| Compound | Space group | System | Functional | Remark | Result | expt. |
|---|---|---|---|---|---|---|
| TaMoO4 | P21/c | - | MACE-MPA-0 (machine-learned potential) | without LO-TO splitting | highest phonon wavenumber at q = 0 (without LO–TO splitting) 753 1/cm | - |
| CsLiO | Cmcm | - | PBE0@PBE | - | computed minimum direct band gap 3.748 eV | - |
| monteponite (cadmium(II) oxide) | - | +1.6% [110] uniaxial strain | PET-OMat-S (machine-learned potential) | without LO-TO splitting | highest phonon wavenumber at q = 0 (without LO–TO splitting) 248 1/cm | unstrained CdO (rocksalt, Fm-3m): highest zone-centre phonon 262 cm⁻¹ (infrared measurements) |
| cubic Ca$_{3}$PCl$_{3}$ | - | - | HSE06@PBE | - | computed minimum direct band gap 2.857 eV | - |
| wurtzite-derived zinc silicon nitride | - | - | DFT-PBE | - | cell length a 5.283 Å; cell parameter along the b axis 6.310 Å; unit cell dimension c 5.072 Å; ρ 4.772 g cm⁻³; ⟨d$_{NN}$⟩ 1.828 Å | a = 5.246, b = 6.28, c = 5.022 Å (powder XRD, on the paper's own axes) |
| L12 Ni$_{3}$Ge | - | - | RPBE | - | atomic volume 11.7 Å³ per atom | - |
| Co3Sn2S2 | R-3m | -2% biaxial strain in the (11-20) plane | DFT (LDA) | - | net spin moment 0.09 Bohr magnetons per atom | unstrained Co3Sn2S2 (R-3m): saturation moment per atom 0.1314 μB (single crystal, magnetisation) |
| Ti3Al | P63/mmc | -0.5% uniaxial strain along [0001] | EAM (force field) | - | total energy per atom referenced to zero strain 0.253 meV atom⁻¹; uniaxial normal stress (compression negative) -0.950 GPa | - |